First-principles data

LDA predicts that In4Te3 (R-3m) has a DOS within ~0.2 eV of EF of 0.475 states/eV per atom.
LDA gives the (100) surface of SnBi (I-4m2) (9.3 Å film) a DOS within ~0.2 eV of EF of 0.447 states/eV per atom.
GGA-PBE gives Cu(Si)× (10-fold site) in CoCuSi4 (R-3m) (calculated in a cell of 24 atoms) a DOS within ~0.4 eV of EF of 0.338 states/eV per atom.
GGA-PBEsol predicts that a neutral O interstitial in BaSrZrTiO6 (F-43m) (30-atom cell) has a largest displacement of a host atom of 0.507 Å.
GGA-PBEsol predicts that a neutral Si-on-Ni antisite in Co2NiSi6 (P-3m1) (36-atom cell) has an average nearest-neighbor outward relaxation at the defect site of 0.104 Å and a largest displacement of a host atom of 0.108 Å.
GGA-PBEsol gives a slab model of the (111) surface of La2MnGa6 (roughly 10 angstroms thick, using the ordered phase's crystallographic axes, outermost gallium atoms replaced by germanium) a ⟨dNN⟩ of 2.668 Å, a distance between the outermost atomic planes of 8.028 Å and a substituent–host NN distance in the slab of 2.527 Å.
GGA-PBEsol predicts that S(P) in a sheet of BP (1-in-16 replacement) has a work function Φ of 4.09 eV.
GGA-PBE predicts that HfTiN2 (P4/mmm) has a DOS within ~0.4 eV of EF of 0.413 states/eV per atom.
PBE+D3(BJ) predicts that In6Ga6S6Te5Se (P31m) has an atomic volume of 27.6 Å³/atom.
MACE-MPA-0 (machine-learned potential) predicts that a neutral Si-on-Mg antisite (site 1 of 2) in Mg2SnSiN4 (I-4) (32-atom cell, from the pure elements) has a formation energy of 1.62 eV.
r2SCAN+rVV10 predicts that a (11-20)-oriented surface of ZrNbN2 (P-6m2) (9.2 Å slab) (remark: doubtful: it includes the strain energy of another functional's geometry) has an E_surf of 2.77 J/m².
rVV10 gives a sheet of Hg2GeO4 (Fddd) (2 layers) an electron affinity (EA) of 4.70 eV.
GGA-PBE predicts that the (010) surface of CaZrGa2Pb2 (Amm2) (6.5 Å film) has a ⟨dNN⟩ of 2.928 Å, a geometric slab thickness excluding atomic radii of 5.327 Å and a smallest interatomic separation of 2.639 Å.
AM05 predicts that Pt(Fe) (next to 4 Co, 6 Fe and 4 Ni) in Fe3Co2Ni (P4/mmm) (16.7% Pt-doped) has a DOS within ~0.4 eV of EF of 0.957 states/eV per atom, an electron spin polarization in an energy window around EF of -53.16 %, a M_tot per cell of 21.81 Bohr magnetons and a largest on-site spin moment of 2.942 Bohr magnetons.
HSE gives Bi4Sb2Te9 (C2/m) a theoretical band-gap energy of 0.69 eV.
PET-OMat-S (machine-learned potential) predicts that Sb(W) in WMo3Se2Te6 (P3m1) (1-in-4 replacement) (remark: doubtful: it includes the strain energy of another functional's geometry) has a ΔE_sub of 2.77 eV.
r²SCAN predicts that LaTi2BiO6 (R32) has a DOS within ~0.4 eV of EF of 0.461 states/eV per atom.
GGA-PBE predicts that a (1 0 1)-oriented surface of ScV4N5 (P4/mmm) (8.5 Å slab) (remark: doubtful: the cells may differ in a second way, such as a distortion that only some of them made, so their differences needn't come from the stated change) has an E_surf of -0.27 J/m².
r2SCAN+rVV10 predicts that Nb(Hf)× (site 1 of 3) in Hf3NbS8 (P2/m) (calculated in a cell of 24 atoms) has a DOS within ~0.4 eV of EF of 0.349 states/eV per atom.
GGA-PBEsol gives a slab model of the (100) surface of ThPd2Si2 (roughly 10 Å in thickness, outermost Pd sites occupied by Ni) a theoretical band-gap energy of 0.00 eV.
RPBE+D3 gives an isolated sheet of Sb2Se3 (Pnma) (1-layer-thick film) an electron affinity (EA) of 3.97 eV. In the lab, Sb2Se3 (Pnma) shows an electron affinity of 4.15 eV.
r²SCAN gives CuPt-ordered Ga2AsSb (R3m) a DOS within ~0.4 eV of EF of 0.026 states/eV per atom.
optB88-vdW predicts that a (1 0 0)-oriented surface of HfO2 (P4_2/nmc) (7.2 Å slab) has a theoretical direct band gap of 3.835 eV. In experiments on bulk HfO2 (monoclinic, P21/c), the smallest direct gap is 5.61 eV (powder, 300 K, diffuse reflectance).
r²SCAN gives the (11-20) surface of NiZnSe2 (R-3m) (7.2 Å film) a DOS within ~0.2 eV of EF of 0.725 states/eV per atom.
GGA-PBE gives Sb substituting for P in zinc-blende GaP (F-43m) (1 in 16) a lattice constant a of 5.548 Å, an average distance from the dopant site to its 4 nearest neighbors of 2.592 Å and a relative change in mean atomic volume of 2.358 %.
MACE-MPA-0+D3(BJ) (machine-learned potential) predicts that a neutral Pb-on-Ge antisite in PbGeO3 (R-3c) (40-atom cell, from the pure elements) has a formation energy of 2.90 eV.
r2SCAN+D3(BJ) gives a (1 0 0)-oriented surface of InAgTe2 (P-42_1m) (11.0 Å slab) (remark: doubtful: it includes the strain energy of another functional's geometry) an E_surf of 0.35 J/m².
GGA-PBEsol gives MgIn (R-3m) an atomic volume of 23.0 Å³/atom. In experiments on MgIn (P4/mmm), the volume is 23.03 Å³/atom (diffraction).
GGA-PBEsol gives Mn(Ni) in CoNiB2 (C2/m) (1-in-6 replacement) a ΔE_sub of -0.60 eV.
r²SCAN predicts that the (100) surface of ZrO2 (P42/nmc) (10.8 Å film) has a theoretical band-gap energy of 3.99 eV. As measured, bulk ZrO2 (tetragonal, P42/nmc) has a band gap of 5.8 eV.
GGA-PBEsol gives the (001) surface of B20 CoGe (P213) (6.8 Å film) a work function Φ of 4.59 eV.
GGA-PBEsol gives a (1 1 0)-oriented surface of CdZnTe2 (I-42d) (8.9 Å slab) an electron affinity (EA) of 3.64 eV.